Computed values

compound & space group & system & method & remark & calculated E$_g$^dir [eV] & measured \\
\hline
barium tungstate & I4$_1$/amd & - & PBEsol & - & 4.483 & - \\
bismuth(III) sulfide & R-3m & - & GW (G0W0 from PBE) & - & 0.862 & Bi2S3 (Pnma): smallest direct gap = 1.7 eV (electrodeposited film) \\
lanthanum lutetium oxide & P3m1 & - & GW (G0W0 from PBE) & doubtful & 5.465 & LaLuO3 (Pnma): optical gap = 5.6 eV (at an unstated temperature, on a single crystal) \\
Sc5InN6 & Cmmm & -2% biaxial strain in the (001) plane & PBE & - & 0.419 & - \\
Rb5Cl3Br2 & Immm & - & HSE06@PBE & - & 5.688 & - \\
Mg$_7$ZnSe$_6$Te$_2$ & Amm2 & - & LDA & - & 1.843 & - \\
InGa$_2$AlP$_4$ & Pm & uniaxial strain ε = -1% along [001] & HSE06@PBE & - & 2.038 & - \\
cubic cadmium fluoride & - & - & HSE06@PBE & - & 5.486 & smallest direct gap = 8.4 eV \\
ordered Zr$_{0.25}$Ti$_{0.75}$O$_2$ & P-4m2 & external pressure of 8 GPa & GFN1-xTB (tight binding) & - & 1.585 & - \\
Al$_2$GaN$_3$ & P3m1 & - & r²SCAN & - & 3.669 & Al2GaN3 (alloy, P63mc): band gap = 4.87 eV (film, optical transmittance and reflectance) \\
MgTiS$_3$ & P1 & - & LDA & - & 0.239 & - \\
rutile tin dioxide & P4$_2$/mnm & +1% (001) biaxial strain & HSE06@PBE & - & 2.256 & unstrained SnO2 (P42/mnm): band gap = 3.5 eV (approximate) \\
CuAgAl$_2$Se$_4$ & I-4 & -1% (001) biaxial strain & PBE0 & - & 2.896 & - \\
wurtzite copper(I) chloride & - & +1% (0001) biaxial strain & B3LYP & - & 2.023 & unstrained CuCl (zincblende, F-43m): band gap = 3.4 eV \\
Rb$_2$O$_6$IBr & R3m & +1% (10-10) biaxial strain & LDA & - & 2.400 & - \\
Ba4GaTaO8 & C2/m & +3.6% uniaxial strain along [100] & HSE06@PBE & - & 5.014 & - \\
IGZO & R3m & - & PBE & - & 1.358 & InGaZnO4 (R-3m): band gap = 3.27 eV (powder, optical gap) \\
Ti4Pt3NiGe4 & R3m & +3% biaxial strain in the (0001) plane & PBEsol & - & 1.057 & - \\
ordered MoS$_{1.5}$Se$_{0.5}$ & - & 2D slab & HSE06 & - & 2.054 & - \\
Cs$_2$InScBr$_6$ & Fm-3m & - & rev-vdW-DF2 & - & 2.100 & - \\
zinc-blende lithium bromide & - & - & PBE+D3(BJ) & - & 5.158 & LiBr (NaCl structure, Fm-3m): band gap = 7.95 eV \\
GaB$_2$N$_3$ & P3m1 & - & r²SCAN & - & 2.699 & - \\
Al$_6$PAs$_5$ & P3m1 & - & HSE06 & - & 2.835 & - \\
Li$_2$TaNbO$_6$ & R3 & external pressure of 5 GPa & PBE & - & 4.125 & - \\
Al$_3$Ta$_3$N$_8$ & Pm & +0.75% (001) biaxial strain & HSE06@PBE & - & 3.811 & - \\
Mg$_7$PbSe$_6$Te$_2$ & Amm2 & - & r²SCAN & - & 2.290 & - \\
calcium metaniobate & Fm-3m & - & r²SCAN & - & 1.867 & - \\
Bi2InSbTe6 & - & sheet & PBEsol & - & 0.924 & - \\
HfGeSi$_2$O$_8$ & I-4m2 & - & PBEsol & - & 1.231 & - \\
GeY$_2$S$_4$ & I-4m2 & uniaxial strain ε = +2.25% along [001] & HSE06@PBE & - & 2.014 & - \\
zinc indate & Pnma & external pressure of 1.5 GPa & PBEsol & - & 0.759 & - \\
Mg3Zn5O8 & Pm & +2% uniaxial strain along [001], other dimensions held & HSE06@PBE & - & 3.314 & - \\